Computed values

BiAlZn2O6 in No. 146 by DFT (PBEsol) → volume per atom 10.7 Å³/atom
ordered Ba0.75Sr0.25 in No. 139 by r2SCAN+SOC → heat of formation 0.03 eV atom⁻¹
P2O2Te in No. 139 by DFT (LDA) → volume per atom 13.6 Å³/atom
Sc4YLa3Sb4 in No. 107, +3.6% shear strain between [001] and [100] by hybrid DFT (HSE06) → DOS near EF (about ±0.4 eV) 0.683 states/eV per atom, E_strained − E_unstrained 4.122 meV atom⁻¹, shear component of the stress tensor 1.326 GPa
ZrLaBa2O6 in No. 12, -1.6% uniaxial strain along [010] by DFT (r2SCAN) → longest Zr bond length in the first coordination shell 2.114 Å, average transverse strain 0.433 %
Li2PtO3 in C2/m by DFT (r2SCAN) → heat of formation -1.50 eV atom⁻¹
alpha-cristobalite-like carbon dioxide in No. 92 by DFT (r2SCAN) → mass per unit volume 3.251 g/cm^3, average nearest-neighbor distance ⟨dNN⟩ 1.368 Å, lattice parameter a 4.021 Å, cell length c 5.561 Å, mean bond length between the C site and its 4 nearest neighbours 1.391 Å [expt.: CO2 (solid, Pa-3): density = 1.563 g/cm³ (dry ice)]
ZnCu4Hf in No. 216 by PET-OMat-S (machine-learned potential) → bulk modulus K 132 GPa
BeHgGeSe4 in I-4 by v2-sregTM → average electron effective mass 0.14 m0
AlGa3In4As8 in No. 115 by rev-vdW-DF2 (remark: doubtful: it includes the strain energy of another functional's geometry) → heat of formation -0.25 eV atom⁻¹
PdBaS2O6 in No. 15, on the lattice of BaPdSe2O6 by DFT (r2SCAN) → εs 8.6
TiPtSi in F-43m, +2% biaxial strain in the (110) plane by hybrid DFT (HSE06) → calculated lowest direct bandgap 2.355 eV
Cu2SiO3 in No. 36 by hybrid DFT (HSE06) → calculated band gap Eg 2.94 eV
cubic perovskite FeBaO3, at 3 GPa by DFT (r2SCAN) → net magnetization 0.80 μ_B/atom [expt.: FeBaO3 (cubic perovskite, Pm-3m) at ambient pressure: saturation moment per atom = 0.7 μB (powder, in a saturating field, magnetisation)]
AlGa2Te3 in No. 12 by PET-OMat-S+D3(BJ) (machine-learned potential) → bulk modulus K 24 GPa
Al2RhIr in No. 225 by DFT (LDA) → volume per atom 13.1 Å³/atom
theta-alumina in No. 12, -2% biaxial strain in the (001) plane by DFT (PBEsol) → minimum optical phonon frequency ω_min at the Γ point (imaginary modes negative) 182.3 1/cm, average ε∞ 3.206, orientationally averaged refractive index in the long-wavelength limit 1.791 [expt.: unstrained Al2O3 (phase not stated): electronic permittivity = 3.1 (from n squared), refractive index = 1.761 (at 589 nm)]
Bi3SbO4F4 in No. 8 by SevenNet-0+D3(BJ) (machine-learned potential) → minimum optical phonon frequency ω_min at the Γ point (imaginary modes negative) 42.51 1/cm
Nb3CON in No. 44 by RPA@r2SCAN → heat of formation -1.21 eV atom⁻¹
CdAuNiSr in No. 160, +1.5% biaxial strain in the (11-20) plane by PBEsol+DMFT → largest screened d-shell local moment in the paramagnetic phase 0.104 μB, largest instantaneous d-shell magnetic moment 0.894 μB, QP mass enhancement 1.273
RbNa2TeH in P4/mmm by DFT (LDA) → volume per atom 24.8 Å³/atom
K2Rb3CsAs2 in No. 156 by BEEF-vdW → volume per atom 45.3 Å³/atom
RhScAl2S6 in R-3 by PET-OMat-S (machine-learned potential) → heat of formation -1.04 eV atom⁻¹
AuCs5O2Te in No. 123 by SevenNet-l3i5 (machine-learned potential) → C44 3.34 GPa, ν_VRH 0.342, longitudinal sound speed in the polycrystalline material 2.259 km/s, polycrystalline shear wave velocity 1.107 km/s, Debye temperature ΘD from the average sound velocity 107.8 K